Pd$_{2}$As (space group Cmc2$_{1}$, orthorhombic); DFT (LDA); density of states within about 0.4 eV of the Fermi level: 0.382 states/eV per atom
TiTa (space group Cmmm), +2.4% uniaxial strain along [100]; DFT-PBE; density of states within about 0.2 eV of the Fermi level: 1.861 states/eV per atom; mean Fermi velocity: 3.419 10⁵ m/s; energy relative to the unstrained cell: 2.229 meV/atom; uniaxial stress, positive in tension: 1.518 GPa
Zn$_{3}$S$_{2}$Se (space group P3m1, trigonal), ordered P3m1 structure with 17% unlike-atom pairs; DFT-r2SCAN; formation energy: -0.9 eV per atom
α-quartz SiO2 (space group P3221), -3% biaxial strain in the (0001) plane; PET-MAD-S 1.6 (machine-learned potential) (remark: without LO-TO splitting); highest zone-center phonon: 1117 cm⁻¹; vs observed: unstrained SiO2 (P3221): highest zone-centre phonon 1157 cm⁻¹ (1.5 K, infrared reflectivity fit)
Na$_{2}$SnWO$_{6}$ (space group R$\bar{3}$, rhombohedral); DFT-PBEsol; volume: 12 Å³ per atom
Cu$_{3}$GeTe (space group Pmmm, orthorhombic); DFT-PBEsol; theoretical band gap: 0.0 eV
ordered Al$_{0.5}$In$_{0.5}$N (space group R3m, rhombohedral), +2% equibiaxial strain in (0001); DFT-PBE; energy relative to the unstrained cell: 9.589 meV/atom; mean in-plane stress, positive in tension: 5.995 GPa
HfWN$_{2}$ (space group P$\bar{6}$m2, hexagonal); SevenNet-0 (machine-learned potential); volume: 10 Å³ per atom
D022 VAl3 (space group I4/mmm); r2SCAN+rVV10; volume: 14 Å³ per atom
KLaHf2O6 (space group I-42m); DFT-PBEsol (remark: without LO-TO splitting); highest zone-center phonon: 798 cm⁻¹
Pb$_{5}$C$_{3}$Ge$_{2}$ (space group P3m1, trigonal); rev-vdW-DF2; density of states within about 0.2 eV of the Fermi level: 0.288 states/eV per atom
ordered Ge$_{0.25}$Si$_{0.75}$O$_{2}$ (space group Pmmm, orthorhombic), sheared by +0.75% between the [001] and [100] axes; SevenNet-l3i5 (machine-learned potential); lowest optical phonon at the zone centre (negative if imaginary): 191.3 cm⁻¹
CuAu-ordered GaP$_{0.5}$As$_{0.5}$, with the lattice vectors of Al$_{2}$PAs; GFN1-xTB (tight binding); elastic constant C44: 49.50 GPa; Poisson's ratio (Hill average): 0.320; longitudinal speed of sound in a polycrystal: 5.475 km/s; transverse speed of sound in a polycrystal: 2.815 km/s; elastic Debye temperature: 337.8 K
BaPbTi$_{2}$O$_{6}$ (space group I4mm, tetragonal); PBE0; theoretical smallest direct gap: 4.456 eV
AgIn2 (space group C2/m); DFT-PBEsol; mean distance from the Ag site to its 6 nearest neighbours: 2.873 Å
MoMn (space group Cmmm, orthorhombic), uniaxially strained by +0.5% along [100]; DFT-PBEsol; lattice constant a: 3.085 Å; lattice constant b: 4.225 Å; lattice constant c: 4.059 Å; density: 9.469 g/cm³; mean distance to the nearest neighbour: 2.549 Å; shortest distance from Mn to its first shell of neighbours: 2.549 Å
IrCu$_{2}$Al$_{3}$ (space group Cmmm, orthorhombic), +3.6% equibiaxial strain in (001); DFT-PBE; density of states within about 0.2 eV of the Fermi level: 0.292 states/eV per atom
iron monoboride (space group Pnma, orthorhombic), uniaxially strained by -3% along [100]; DFT-PBE; magnetic moment: 0.5 μB per atom; vs observed: unstrained FeB (FeB type, Pnma): saturation moment per atom 0.56 μB (bulk magnetic measurements)
Ni$_{4}$AgCuSn$_{2}$ (space group P4/mmm, tetragonal), uniaxially strained by +0.5% along [100]; DFT-PBEsol; theoretical band gap: 0.0 eV
Mo$_{4}$AlC$_{3}$ (space group P6$_{3}$/mmc, hexagonal); DFT-PBEsol; volume: 12 Å³ per atom
Rb3NaV2O7 (space group C2221); DFT-r2SCAN; largest spin moment on one atom: 0.000 μB
LaInO3 (space group R-3c), -2% uniaxial strain along [0001]; DFT-PBEsol; mean transverse strain: 0.455 %
VSnSe$_{4}$ (space group P$\bar{3}$m1, trigonal), uniaxially strained by -0.75% along [11$\bar{2}$0]; DFT (LDA); magnetic moment: 0.2 μB per atom
TaHfSe$_{2}$S$_{2}$, two-dimensional structure; DFT-PBEsol; mean distance to the nearest neighbour: 2.515 Å; height between the outermost atoms: 3.130 Å; lattice constant a: 3.499 Å; lattice constant b: 6.078 Å; mean distance from the Hf site to its 6 nearest neighbours: 2.579 Å